{"compound": "Na₄(CO₃)F₂", "space_group": "#1", "method": "r²SCAN", "V/N [Å³ per atom]": 12.4}
{"compound": "low-temperature orthorhombic La₂NiO₄", "method": "GGA-PBE", "V/N [Å³ per atom]": 13.8, "measured": "volume = 13.44 Å³/atom (diffraction)"}
{"compound": "MgFeBeH₆", "space_group": "#82", "method": "r²SCAN", "V/N [Å³ per atom]": 6.4}
{"compound": "SrGa₄", "space_group": "#139", "method": "r²SCAN+rVV10", "V/N [Å³ per atom]": 20.6, "measured": "volume = 21.19 Å³/atom (diffraction)"}
{"compound": "Ba₂NiTiS₄", "space_group": "#70", "method": "GGA-PBE", "V/N [Å³ per atom]": 24.6}
{"compound": "W2Ni3B", "space_group": "P63/mmc", "method": "r²SCAN", "V/N [Å³ per atom]": 11.2}
{"compound": "K₄Li₂Y₃H₁₁", "space_group": "#107", "method": "GGA-PBE", "V/N [Å³ per atom]": 17.2}
{"compound": "ScMnBi₂", "space_group": "#164", "method": "r²SCAN", "V/N [Å³ per atom]": 26.0}
{"compound": "Sc₇Cl₁₂", "space_group": "#146", "method": "r²SCAN", "V/N [Å³ per atom]": 23.0}
{"compound": "UOI₄", "space_group": "#87", "method": "r²SCAN+rVV10", "V/N [Å³ per atom]": 36.7}
{"compound": "TbPtIn", "space_group": "#189", "method": "GGA-PBE", "V/N [Å³ per atom]": 22.2}
{"compound": "BiCuF₆", "space_group": "#2", "method": "r²SCAN", "V/N [Å³ per atom]": 12.4}